formula & symmetry & system & method & remark & result & experiment \\
\hline
Ir2PtNiAl4 & Pm & - & PET-OMat-S (machine-learned potential) & - & VRH shear modulus G 76.04 GPa; VRH-averaged elastic modulus E 200.0 GPa; Voigt-Reuss-Hill Poisson ratio ν_VRH 0.315; longitudinal acoustic velocity (polycrystalline average) 5.033 km/s; transverse sound velocity vt of the polycrystalline aggregate 2.616 km/s; elastic Debye temperature θD 362.2 K & - \\
CdZnSe2 & P3m1 & at 4 GPa & PET-MAD-S 1.6 (machine-learned potential) & - & lowest q = 0 optical phonon frequency ν_opt (minus sign if imaginary) 35.15 cm⁻¹ & - \\
Y3Ni13B2 & P6/mmm & at 3 GPa & r²SCAN & - & DOS near EF (about ±0.4 eV) 0.657 states/eV per atom; near-EF spin polarization -26.34 %; largest on-site spin moment 0.379 Bohr magnetons & - \\
Au2SnS3 & Imm2 & on the lattice of Au2SnSe3 & PBE & doubtful: the cells may differ in a second way, such as a distortion that only some of them made, so their differences needn't come from the stated change & DOS near EF (about ±0.2 eV) 0.258 states/eV per atom & - \\
In2NSb & P3m1 & - & SevenNet-l3i5 (machine-learned potential) & - & cell volume per atom 23.5 A^3/atom & - \\
pyrite-type CdS2 & - & - & PBEsol & - & cell volume per atom 20.4 A^3/atom & - \\
Y2V2AlSb & Amm2 & - & SevenNet-l3i5 (machine-learned potential) & not the ground state; without LO-TO splitting & highest optical phonon frequency at Γ 324 cm⁻¹ & - \\
Ba2CoMoO6 & Fm-3m & at 5 GPa & PBEsol & - & cell volume per atom 12.4 A^3/atom & Ba2CoMoO6 (Fm-3m) at ambient pressure: volume = 13.22 Å³/atom (diffraction) \\
GeSi2N4 & P21/m & at 10 GPa & PBEsol & doubtful & electron effective mass m* 0.49 m0 & - \\
WSSe & R3m & - & GFN1-xTB (tight binding) & - & VRH shear modulus G 45.15 GPa; VRH-averaged elastic modulus E 108.6 GPa; elastic tensor component C11 199.9 GPa; elastic tensor component C12 29.61 GPa; elastic tensor component C13 14.57 GPa & - \\
Ba2Fe4S3Se3 & Amm2 & +4.5% shear strain between [010] and [001] & PBEsol & doubtful & average distance from each atom to its closest neighbor 2.359 Å; shortest S–X distance (X in the first shell) 2.138 Å; d_max from S to its first coordination shell 2.156 Å & - \\
W2MoReS8 & P-6m2 & - & rev-vdW-DF2 & - & DOS near EF (about ±0.4 eV) 0.302 states/eV per atom & - \\
K3Co2Cl7 & I4/mmm & - & PET-OMat-S (machine-learned potential) & without LO-TO splitting & highest optical phonon frequency at Γ 241 cm⁻¹ & - \\
tetragonal BaTiO3 & P4mm & -0.75% biaxial strain in the (001) plane & PBEsol & doubtful & lowest q = 0 optical phonon frequency ν_opt (minus sign if imaginary) 69.52 cm⁻¹ & - \\
ScSbSeTe2 & - & sheet & PBE & doubtful & EA 4.97 eV & - \\
Ag2NiSn & Pmm2 & +3% biaxial strain in the (001) plane & SevenNet-l3i5 (machine-learned potential) & - & energy difference ΔE with respect to the unstrained lattice 8.606 meV atom⁻¹; average in-plane stress (tensile positive) 2.675 GPa & - \\